Calculated properties

Ge7 Si2 Sn3 (Cm), +2% isotropic strain within the (010) plane
functional: DFT-r2SCAN
atomic volume: 26 A^3/atom

Ta6Mo (I4/mmm), at 6 GPa
functional: OFR2
atomic volume: 17 A^3/atom

Mg4Pb3S6Se (R3m)
functional: DFT-PBEsol
atomic volume: 27 A^3/atom

silicon dioxide (I4<sub>1</sub>/amd), relaxed from anatase
functional: non-SCC DFTB (tight binding)
atomic volume: 8 A^3/atom
observed: SiO2 (P3221): volume = 12.57 Å³/atom (diffraction)

C<sub>18</sub>H<sub>12</sub>IN<sub>3</sub>O<sub>3</sub> (P-1)
functional: HSE06+D3
atomic volume: 11 A^3/atom

Ga2Al2NSb3 (P3m1)
functional: DFT-PBEsol
atomic volume: 24 A^3/atom

C1 F1 K1 O3 Sr1 (P-6m2), -3% isotropic strain within the (0001) plane
functional: WC
atomic volume: 15 A^3/atom
observed: unstrained C1 F1 K1 O3 Sr1 (P-6m2): volume = 16.07 Å³/atom (293 K, diffraction)

B-tantala, ε_[100] = +2.25%, uniaxial
functional: DFT-r2SCAN
atomic volume: 12 A^3/atom
observed: unstrained Ta2O5 (Pmmm): volume = 12.73 Å³/atom (diffraction)

mercury cadmium telluride (Hg<sub>3</sub>Cd<sub>2</sub>Te<sub>5</sub>) (R-3m)
functional: PET-OMat-S (machine-learned potential)
atomic volume: 29 A^3/atom

potassium sodium ytterbium sulfide (K<sub>2</sub>NaYb<sub>3</sub>S<sub>6</sub>) (C2/m)
functional: SevenNet-l3i5 (machine-learned potential)
atomic volume: 26 A^3/atom

Ba1 Ca1 H1 P1 (P6<sub>3</sub>mc)
functional: DFT-HSE06
atomic volume: 27 A^3/atom

Sr2CoPO6 (Fm-3m)
functional: DFT-r2SCAN
atomic volume: 11 A^3/atom